Calculated properties

We ran r²SCAN+rVV10 on Ce3TaO4Cl6 [#176] and found that its V/N is 19.9 A^3/atom. When Sr2HfZrO6 (strontium hafnium zirconium oxide) [#225] is calculated with GGA-PBE, the total magnetic moment per atom is 0.00 μ_B/atom. We ran r²SCAN on Ba2SrSb2 (barium strontium antimonide) [#62] and found that its calculated band gap Eg is 0.89 eV. As measured, PdCl2 (Pnnm) has a volume of 23.33 Å³/atom (diffraction). When PdCl2 (palladium chloride) [#8] is calculated with r²SCAN+rVV10, the V/N is 22.2 A^3/atom.